{"formula": "Sn3Ge3SeSTe4", "sg": "Cm", "xc": "optPBE-vdW", "remark": "doubtful", "electron effective mass [m₀]": 0.24}
{"formula": "RbBaSbCl₆", "sg": "#149", "xc": "r2SCAN+rVV10", "hole effective mass (harmonic mean over directions) [m₀]": 1.969}
{"formula": "Ca₂BeN₂", "sg": "#139", "xc": "DFT-PBEsol", "lowest optical phonon frequency at Γ (imaginary shown as negative) [1/cm]": 168.8}
{"formula": "MnFe₂Al₃", "sg": "#65", "xc": "hybrid DFT (HSE06)", "remark": "doubtful", "cell volume per atom [A^3/atom]": 16.9}
{"formula": "CdBeSSe", "sg": "#156", "xc": "hybrid DFT (HSE06)", "formation energy per atom [eV per atom]": -0.77}
{"formula": "CrIr2", "sg": "C2/m", "xc": "DFT (r2SCAN)", "formation energy per atom [eV per atom]": -0.14}
{"formula": "ordered Ba₀.₅Sr₀.₅LaI₅", "sg": "#5", "xc": "B3LYP", "calculated band-gap energy [eV]": 3.65}
{"formula": "HfSe2I2", "sg": "C2/m", "xc": "HSE06+D3", "mean bond length between the Hf site and its 8 nearest neighbours [angstrom]": 2.843}
{"formula": "TlPS2TeSe", "sg": "P1", "xc": "DFT (r2SCAN)", "remark": "doubtful", "electron effective mass [m₀]": 0.35}
{"formula": "LiAg₃I₄", "sg": "#121", "case": "+3% biaxial strain in (001), no Poisson relaxation", "xc": "PET-OMAD-S (machine-learned potential)", "E_strained − E_unstrained [meV atom⁻¹]": 8.559, "mean biaxial stress (tension positive) [GPa]": 1.296}
{"formula": "V₂PdN", "sg": "#166", "xc": "r2SCAN+rVV10", "formation energy per atom [eV per atom]": -0.82}
{"formula": "LaMnSi", "sg": "P4/nmm", "xc": "rVV10", "net spin moment [Bohr magnetons per atom]": 0.61, "measured": "saturation moment per atom = 0.08 μB (PbFCl type)"}
{"formula": "IrPt", "sg": "#51", "xc": "hybrid DFT (HSE06)", "cell volume per atom [A^3/atom]": 14.6}
{"formula": "Mg6Zn3Cd", "sg": "Cm", "xc": "DFT (r2SCAN)", "average distance between Zn and its 10 nearest neighbours [angstrom]": 2.861, "average distance between Cd and its 10 nearest neighbours [angstrom]": 2.934}
{"formula": "delta′-NbN", "sg": "P63/mmc", "case": "+0.8% uniaxial strain along [0001]", "xc": "hybrid DFT (HSE06)", "N(E) within ~0.2 eV of E_F [states/eV per atom]": 0.126, "E_strained − E_unstrained [meV atom⁻¹]": 1.280, "applied uniaxial stress (σ > 0 for tension) [GPa]": 5.045}
{"formula": "TiCo₄Ga", "sg": "#216", "xc": "LDA (VWN)", "net spin moment [Bohr magnetons per atom]": 0.35}
{"formula": "Cd4Zn3S6Se", "sg": "R3m", "case": "at 3 GPa", "xc": "DFT-PBEsol", "calculated band-gap energy [eV]": 0.75}
{"formula": "bcc SF6", "sg": "Im-3m", "case": "at 2 GPa", "xc": "HSE06+D3", "remark": "doubtful: two programs disagree under rVV10", "a-axis length [angstrom]": 5.561, "change in cell volume [%]": -10.74, "measured": "SF6 (Im-3m) at ambient pressure: a = 5.89 Å (190 K, neutron powder diffraction)"}
{"formula": "TiMoCAs", "sg": "#186", "xc": "hybrid DFT (HSE06)", "formation energy per atom [eV per atom]": -0.66}
{"formula": "PdO₂", "sg": "#186", "case": "+1.5% biaxial strain in (0001), no Poisson relaxation", "xc": "HSE06+D3(BJ)", "calculated lowest direct bandgap [eV]": 2.884}
{"formula": "Al₄GaP₃Se₃", "sg": "#25", "xc": "GW (G0W0 from HSE06)", "remark": "doubtful: the k-points may have missed a band edge, or a crossing of bands", "calculated band-gap energy [eV]": 2.28}
{"formula": "RbVCl₆", "sg": "#12", "xc": "DFT (r2SCAN)", "remark": "without LO-TO splitting", "highest Γ-point phonon frequency [1/cm]": 348}
{"formula": "Ba₂NF", "sg": "#166", "xc": "DFT (r2SCAN)", "remark": "without LO-TO splitting", "highest Γ-point phonon frequency [1/cm]": 392}
{"formula": "TaMo₅", "sg": "#10", "case": "uniaxial strain ∥ [100]: -2%", "xc": "CHGNet 0.3.0 (machine-learned potential)", "lowest optical phonon frequency at Γ (imaginary shown as negative) [1/cm]": 50.56}
{"formula": "CsAgTe", "sg": "P4/nmm", "xc": "r2SCAN+D3(BJ)", "calculated lowest direct bandgap [eV]": 1.407}
{"formula": "MgZrIrIn", "sg": "#216", "case": "uniaxial strain ∥ [110]: +1.5%", "xc": "MS2", "E_strained − E_unstrained [meV atom⁻¹]": 1.745, "applied uniaxial stress (σ > 0 for tension) [GPa]": 2.162}
{"formula": "Cd₂C₃", "sg": "#12", "xc": "DFT-PBEsol", "calculated band-gap energy [eV]": 0.26}
{"formula": "K2CsSbO4", "sg": "I-4", "xc": "DFT-PBEsol", "formation energy per atom [eV per atom]": -1.54}
{"formula": "Ti₂Co", "sg": "#139", "xc": "EAM (force field)", "lowest optical phonon frequency at Γ (imaginary shown as negative) [1/cm]": 207.5}
{"formula": "TaS₂", "sg": "#166", "case": "uniaxial [11̄00] strain of -2.4%, laterally clamped", "xc": "rVV10", "N(E) within ~0.2 eV of E_F [states/eV per atom]": 0.510, "mean Fermi speed [10⁵ m/s]": 5.167, "E_strained − E_unstrained [meV atom⁻¹]": 5.853, "applied uniaxial stress (σ > 0 for tension) [GPa]": -3.974}
{"formula": "TiIrAgCu", "sg": "#216", "xc": "hybrid DFT (HSE06)", "remark": "without LO-TO splitting", "highest Γ-point phonon frequency [1/cm]": 243}
{"formula": "FeGeN₂", "sg": "#194", "xc": "hybrid DFT (HSE06)", "lowest optical phonon frequency at Γ (imaginary shown as negative) [1/cm]": 63.39}